Simulation summary

| Formula | Space group | experiment | Method | Remark | Result |
|---|---|---|---|---|---|
| triclinic cobalt metavanadate | - | saturation moment per atom 0.3556 μB (single crystal, in a saturating field, magnetisation) | r²SCAN+U | the magnetic order is undecided | magnetic moment per atom 0.33 μB/atom |
| VMo₇ | P4/mmm | - | r2SCAN | - | mean atomic volume 15.3 A^3/atom |
| BaAg₃Al₂ | Cmcm | - | r²SCAN+rVV10 | - | bulk modulus B 64 GPa |
| (100) MgBe₂Te₃ surface | Cmc2₁ | - | r²SCAN+rVV10 | - | surface energy γ 0.44 J m⁻² |
| LuTiSbO6 | P312 | - | Boltzmann equation in r²SCAN | - | Wigner coherence term as a fraction of the total lattice thermal conductivity at 300 K (r2SCAN, Boltzmann transport) 2.00 %; κ_L anisotropy (max/min) at 300 K from the r²SCAN phonon BTE 1.13; lattice thermal conductivity along the least conductive direction at 300 K (r2SCAN) 8.05 W m⁻¹ K⁻¹; average frequency-normalised phonon linewidth at 300 K (Boltzmann transport, r2SCAN) 1.60 %; r2SCAN BTE lattice thermal conductivity at 300 K, averaged over x, y and z 8.74 W m⁻¹ K⁻¹ |
| BeAl₂SiN₄ | Pmn2₁ | - | G₀W₀@r²SCAN, before the exciton | - | calculated QP gap E_g (G₀W₀, no e–h interaction) 7.24 eV |
| (11-20) stillwellite-type strontium borophosphate surface | - | - | r2SCAN | - | surface energy γ 0.72 J m⁻² |
| RbK₂Au₃P₂ | R-3m | - | strained cells' levels (r²SCAN, without spin-orbit coupling) | - | valence-band deformation potential 2.3 eV |